| formula | symmetry | system | functional | cell volume per atom [Å3/atom] | experiment |
|---|---|---|---|---|---|
| Mg2ZnO3 | P-3m1 | - | GGA-PBE | 10 | - |
| Sc₃Ta₃Cd₂ | No. 115 | -1% biaxial strain in the (100) plane | PET-OMat-S (machine-learned potential) | 20 | - |
| Zn₂STe | No. 115 | -3% biaxial strain in the (001) plane | GGA-PBE | 24 | - |
| InGaAsSb | No. 160 | - | GGA-PBE | 30 | - |
| In₂Al₃NAs₄ | No. 160 | - | GFN1-xTB (tight binding) | 22 | - |
| ZrAg | No. 221 | - | DFT-LDA | 19 | ZrAg (P4/nmm): volume 19.85 Å³/atom (diffraction) |
| CoNiTe2 | R-3m | - | PET-OMat-S (machine-learned potential) | 18 | - |
| SnGeSi | No. 44 | +1% uniaxial strain along [100] | r²SCAN | 26 | - |
| SrPbF₄ | No. 166 | - | MACE-MPA-0 (machine-learned potential) | 17 | - |
| TlInN₂ | No. 156 | -1% biaxial strain in the (10-10) plane | GGA-PBE | 17 | - |
| A15 triniobium germanide | - | - | PET-OMat-S (machine-learned potential) | 17 | volume 17.25 Å³/atom (diffraction) |
| Zn₂SSe | No. 8 | - | GGA-PBEsol | 21 | - |